{"compound": "ScSb₃SeTe₅", "space_group": "Pm", "method": "r2SCAN+D3(BJ)", "remark": "without LO-TO splitting", "top optical phonon [cm⁻¹]": 235}
{"compound": "NaSe", "space_group": "C2/m", "method": "PET-OMAD-S (machine-learned potential)", "volume [Å³ per atom]": 24}
{"compound": "Mn₃V₂", "space_group": "I4/mmm", "system": "fixed V₂Ru₃ cell", "method": "PBEsol+SOC", "remark": "doubtful", "net moment [μB per atom]": 0.6}
{"compound": "In₂Pt", "space_group": "Fm-3m", "system": "under biaxial strain of +1.2% in the (111) plane", "method": "LAK", "volume [Å³ per atom]": 23, "lab value": "unstrained In2Pt (Fm-3m): volume = 21.37 Å³/atom (diffraction)"}
{"compound": "SnGeSi₃", "space_group": "R3m", "method": "PET-OMat-S (machine-learned potential)", "bulk modulus [GPa]": 65}
{"compound": "RuTiZrN₃", "space_group": "P312", "method": "PET-OMat-S (machine-learned potential)", "remark": "without LO-TO splitting", "top optical phonon [cm⁻¹]": 597}
{"compound": "Rb2NaAgTiS4", "space_group": "C222", "method": "r2SCAN meta-GGA", "density [g/cm³]": 3.086, "mean distance to the nearest neighbour [Å]": 2.632, "lattice constant a [Å]": 6.593, "lattice constant b [Å]": 13.24, "lattice constant c [Å]": 5.890, "mean distance from the S site to its 3 nearest neighbours [Å]": 2.519}
{"compound": "La₄SeS₃Po₂", "space_group": "Cm", "method": "r2SCAN meta-GGA", "energy of formation [eV per atom]": -2.2}
{"compound": "PbSn₃S₂Se₂", "space_group": "C2/m", "method": "r2SCAN meta-GGA", "remark": "doubtful: the cells may differ in a second way, such as a distortion that only some of them made, so their differences needn't come from the stated change", "highest zone-centre vibration of the computed cell [cm⁻¹]": 201.0}
{"compound": "SICl", "space_group": "P1", "method": "HSE06+D3", "calculated band gap [eV]": 2.6}
{"compound": "Be₂Ba₃As₄", "space_group": "C2/m", "method": "r2SCAN meta-GGA", "density [g/cm³]": 5.074, "mean distance to the nearest neighbour [Å]": 2.657, "lattice constant a [Å]": 16.68, "lattice constant b [Å]": 4.361, "lattice constant c [Å]": 7.253, "β of the conventional cell [°]": 115.2}
{"compound": "Cu₂ScMg", "space_group": "P6₃/mmc", "method": "DFT (PBEsol)", "density [g/cm³]": 5.004, "mean distance to the nearest neighbour [Å]": 2.570, "lattice constant a [Å]": 4.386, "lattice constant c [Å]": 7.820, "mean distance from the Sc site to its 8 nearest neighbours [Å]": 2.783}
{"compound": "V2Al3", "space_group": "C2/m", "system": "+2% uniaxial strain along [001]", "method": "DFT (PBEsol)", "volume [Å³ per atom]": 14}
{"compound": "BeCsAs", "space_group": "P-6m2", "method": "WC", "mean electron mass [electron masses]": 0.33}
{"compound": "Sc2AsTe", "space_group": "R-3m", "method": "MACE-MPA-0 (machine-learned potential)", "energy of formation [eV per atom]": -1.3}
{"compound": "Li₄RbCsI₆", "space_group": "C2/m", "method": "PBEsol+D3(BJ)", "volume [Å³ per atom]": 33}
{"compound": "Ba3PtAu2P3", "space_group": "R32", "method": "HSE06 hybrid DFT", "density of states within about 0.2 eV of the Fermi level [states/eV per atom]": 0.140, "shear modulus (Hill average) [GPa]": 36.00, "Young's modulus (Hill average) [GPa]": 91.95, "elastic constant C11 [GPa]": 135.7, "elastic constant C12 [GPa]": 61.07, "elastic constant C13 [GPa]": 31.12}
{"compound": "NbSi₅Mo₂Ru₄", "space_group": "I4/mmm", "method": "r2SCAN+SOC", "calculated band gap [eV]": 0.0}
{"compound": "B20 AlPt", "space_group": "P2₁3", "system": "ε_biax = +1.6% in the (111) plane, all other strains zero", "method": "EAM (force field)", "remark": "without LO-TO splitting", "top optical phonon [cm⁻¹]": 297}
{"compound": "delafossite CuAlO2", "space_group": "R-3m", "method": "DFT (PBEsol)", "volume [Å³ per atom]": 10, "lab value": "volume = 10.04 Å³/atom (diffraction)"}
{"compound": "Al₃RhIr₂", "space_group": "Cmmm", "method": "DFT (PBEsol)", "density of states within about 0.2 eV of the Fermi level [states/eV per atom]": 0.330, "shear modulus (Hill average) [GPa]": 113.5, "Young's modulus (Hill average) [GPa]": 293.4, "Poisson's ratio (Hill average)": 0.292, "longitudinal speed of sound in a polycrystal [km/s]": 5.714, "transverse speed of sound in a polycrystal [km/s]": 3.097}
{"compound": "RbZnAlBr6", "space_group": "P312", "method": "PET-OMAD-S (machine-learned potential)", "elastic constant C44 [GPa]": 6.17, "Poisson's ratio (Hill average)": 0.310, "longitudinal speed of sound in a polycrystal [km/s]": 2.679, "transverse speed of sound in a polycrystal [km/s]": 1.407, "elastic Debye temperature [K]": 147.3}
{"compound": "AlGa₃N₄", "space_group": "R3m", "system": "under uniaxial strain of +1.6% in the [11-20] direction", "method": "GFN1-xTB (tight binding)", "energy relative to the unstrained cell [meV/atom]": 1.413, "uniaxial stress, positive in tension [GPa]": 2.206}
{"compound": "Ti6HfNb2In3", "space_group": "Cmmm", "system": "+2.4% biaxial strain in the (001) plane", "method": "rev-vdW-DF2", "density of states within about 0.4 eV of the Fermi level [states/eV per atom]": 1.253}